## orthorhombic Al1 B1 N2 (Pmc2₁), (010) face, 10.0 Å film
PBEsol results
calculated direct band gap: 2.143 eV

## GeSiN2O (P21)
revPBE results
calculated direct band gap: 3.923 eV

## 1T-hafnium diselenide
r²SCAN+rVV10 results
calculated direct band gap: 1.676 eV
expt.: smallest direct gap = 2.02 eV (1T, reflectivity)

## tetragonal stannous fluoride (P4₁2₁2), (001) face, 8.5 Å film
PBE results
calculated direct band gap: 4.404 eV

## trigonal Ge2 S5 Sc2 (P3̄m1), sheet, 2 layers
HSE03 results
calculated direct band gap: 1.287 eV

## β-gallium oxide, (001) face, 5.6 Å film
r²SCAN results
calculated direct band gap: 2.059 eV
expt.: bulk Ga2O3 (β, C2/m): smallest direct gap = 4.9 eV (ARPES)

## hexagonal ordered Hg₀.₅Zn₀.₅Se (P6₃mc), (101̄0) face, 7.2 Å film
HSE06 results
calculated direct band gap: 1.521 eV

## 3R-MoSSe (R3m)
WC results
calculated direct band gap: 1.670 eV

## orthorhombic zirconium diselenide (Pca2₁)
HSE06@PBE results
calculated direct band gap: 1.756 eV
expt.: ZrSe2 (P-3m1): smallest direct gap = 1.61 eV

## monoclinic ordered SnS₁.₅Se₀.₅ (Cm), sheet, 2 layers
r²SCAN+D3(BJ)-ATM results
calculated direct band gap: 1.416 eV

## M'-type yttrium tantalate, (010) face, 10.8 Å film
BLYP results
calculated direct band gap: 4.213 eV
expt.: bulk YTaO4 (C2/c): band gap = 5.0 eV (transmittance)

## zirconium silicate, (110) film, about 9 Å thick
HSE06@PBE results
calculated direct band gap: 6.415 eV

## α-cristobalite germanium dioxide (P4₁2₁2), (001) face, 5.5 Å film
HSE06@PBE results
calculated direct band gap: 3.908 eV
expt.: bulk GeO2 (rutile, P42/mnm): band gap = 4.6 eV

## delta-zinc chloride, (100) face, 9.6 Å film
HSE06@PBE results
calculated direct band gap: 4.764 eV

## monoclinic S8 Sn1 Ti2 Zr1 (Pm), sheet, 1 layer
LDA results
calculated direct band gap: 0.445 eV

## Bi3SbTe6 (Cm)
HSE06@PBE results
calculated direct band gap: 0.434 eV

## tetragonal O4 Pb3 Sn1 (I4mm), sheet, 1 layer
HSE06@PBE results
calculated direct band gap: 3.336 eV

## WSSe (R3m)
optB86b-vdW results
calculated direct band gap: 1.791 eV
expt.: WSSe (alloy, P63/mmc): optical gap = 1.77 eV (1 layer, micro-photoluminescence peak)

## monoclinic ordered MoTe₀.₅S₁.₅ (Cm)
PBE0@PBE results
calculated direct band gap: 2.349 eV

## Ga2NAs (P3m1), (11-20) surface, 5.4 Å film
r²SCAN+rVV10 results
calculated direct band gap: 1.196 eV

## orthorhombic Ge5 Si1 (Imm2), (010) face, 18.1 Å film, hydrogen-capped
LDA results
calculated direct band gap: 0.726 eV

## monoclinic C1 Ge4 Si3 Sn2 (Cm), (010) face, 3.9 Å film
HSEsol results
calculated direct band gap: 1.217 eV

## rhombohedral Ge1 S2 Sb2 Te2 (R3m), sheet, 2 layers
LDA results
remark: doubtful
calculated direct band gap: 0.338 eV

## rhombohedral ordered Sn₀.₂₅Ge₀.₇₅ (R3m), (112̄0) face, 4.2 Å film, hydrogen-capped
PBEsol results
calculated direct band gap: 1.945 eV